DFT results

formula  symmetry  system  experiment  method  remark  result
rock-salt SnTe  Fm-3m  -  density = 6.45 g/cm³ (298 K), a = 6.313 Å (fcc, 298 K)  rev-vdW-DF2  -  mass density 6.331 g/cc; average nearest-neighbor distance 3.185 Å; unit-cell parameter a 6.369 Å; smallest separation between any tin atom and another atom 3.185 Å
B2 CoTi  -  -  shear modulus = 54 GPa, Young's modulus = 143 GPa, C11 = 203 GPa (rectangular parallelepiped resonance)  r²SCAN+rVV10  -  electronic density of states near the Fermi level (within about 0.2 eV) 0.608 states/eV per atom; mean carrier speed at the Fermi energy 4.142 10⁵ m/s; spin polarization near the Fermi level 67.57 %; modulus of rigidity (Hill average) 91.23 GPa; Young's modulus (Voigt–Reuss–Hill average) 231.0 GPa; elastic stiffness coefficient c$_{11}$ 283.5 GPa
KLiTa2O6  R3  -  -  revPBE  -  calculated electronic band gap 2.93 eV
CrP  P6$_3$/mmc  -  -  DFT-r2SCAN  -  electronic density of states near the Fermi level (within about 0.2 eV) 0.526 states/eV per atom; mean carrier speed at the Fermi energy 3.909 10⁵ m/s
B1 InN  -  -  InN (F-43m): highest zone-centre phonon = 457 cm⁻¹ (film, Raman scattering)  DFT-r2SCAN  without LO-TO splitting  maximum zone-center phonon frequency (no LO-TO splitting) 284 cm⁻¹
ordered SnS$_{0.5}$Se$_{0.5}$  Pmn2$_1$  -  -  vdW-DF-C09  -  calculated direct band gap 0.829 eV
rock-salt GaP  -  -  GaP (F-43m): bulk modulus = 88.7 GPa  PBE+D4  -  bulk modulus B 98 GPa
ZnSiO$_3$  Cm  -  ZnSiO3 (C2/c): volume = 11.05 Å³/atom (diffraction)  DFT-PBEsol  -  V/N 9.9 Å^3/atom
NbN  I41md  -  NbN (phase not stated): shear modulus = 156 GPa (isotropic average); NbN (ε, hexagonal, P63/mmc): Young's modulus = 480 GPa  DFT-r2SCAN  -  modulus of rigidity (Hill average) 245.2 GPa; Young's modulus (Voigt–Reuss–Hill average) 590.2 GPa; elastic stiffness coefficient c$_{11}$ 726.7 GPa; elastic stiffness coefficient c$_{12}$ 152.3 GPa; elastic stiffness coefficient c$_{13}$ 146.8 GPa
SnMgO$_2$  P4/nmm  -  -  PBE+D3(BJ)  -  formation energy from the elements -1.89 eV atom⁻¹
Sc2InBN4  R-3m  -  -  DFT-PBEsol  -  orientationally averaged effective hole mass (harmonic average) 0.706 m_0
ZrS$_2$  -  two-dimensional (2D) nanosheet, uniaxially strained by -1.5% along a shortest lattice vector  -  WC  -  total energy per atom referenced to zero strain 2.376 meV per atom; uniaxial stress as force per unit width (positive for tension) -1.196 N/m
CoNi$_3$Ge$_2$Si$_2$  Pm  biaxially strained by -0.8% in the (010) plane  -  DFT (LDA)  -  electronic density of states near the Fermi level (within about 0.2 eV) 0.310 states/eV per atom
ordered Li$_{0.8}$Na$_{0.2}$F  I4/mmm  -  -  SevenNet-l3i5 (machine-learned potential)  -  bulk modulus B 55 GPa
face-centered cubic Er  -  uniaxial strain ∥ [001]: -1.6%  unstrained Er (hcp, P63/mmc): ordered moment = 9 μB (for Er, neutron diffraction)  r²SCAN+D4  -  electronic density of states near the Fermi level (within about 0.2 eV) 4.952 states/eV per atom; spin polarization near the Fermi level -71.30 %; largest on-site spin moment 2.678 μ_B
NiO  R-3m  +2.4% biaxial strain in the (11-20) plane  unstrained NiO (Fm-3m): volume = 9.12 Å³/atom (diffraction)  rigid-ion Morse (force field)  -  V/N 9.5 Å^3/atom
ordered Cd$_{0.5}$Zn$_{0.5}$O  P3m1  -  -  DFT-PBE  -  V/N 14.6 Å^3/atom
B2 AuZn  Pm-3m  (001)-plane biaxial strain: +2%, cell clamped out of plane  -  PET-MAD-S 1.6 (machine-learned potential)  -  total energy per atom referenced to zero strain 7.165 meV per atom; average of the two in-plane principal stresses (tension taken as positive) 3.490 GPa
TiWRuPt  P4mm  -  -  DFT-PBE  -  mass density 14.03 g/cc; average nearest-neighbor distance 2.601 Å; unit-cell parameter a 3.235 Å; lattice parameter c 5.969 Å; average distance from the Pt site to its 14 nearest neighbors 2.926 Å
orthorhombic SnSe  Pnma  +0.75% [001]/[100] shear strain  unstrained SnSe (Pnma): hole mass = 0.35 m_e (photoemission)  DFT (LDA)  -  orientationally averaged effective hole mass (harmonic average) 0.234 m_0
Li5HfP3  C2/c  -0.8% biaxial strain in the (001) plane  -  CHGNet 0.3.0+D3(BJ) (machine-learned potential)  -  V/N 16.5 Å^3/atom
MgCl2  -  sheet  -  DFT-PBEsol  -  VBM depth below vacuum 8.22 eV
TaMo  Cmmm  +1.5% biaxial strain in the (100) plane  -  DFT (LDA)  -  electronic density of states near the Fermi level (within about 0.2 eV) 0.737 states/eV per atom; mean carrier speed at the Fermi energy 6.457 10⁵ m/s
ordered Nb$_{0.5}$Ta$_{0.5}$Si  Pmm2  under 2.5 GPa  -  revPBE  -  electronic density of states near the Fermi level (within about 0.4 eV) 0.469 states/eV per atom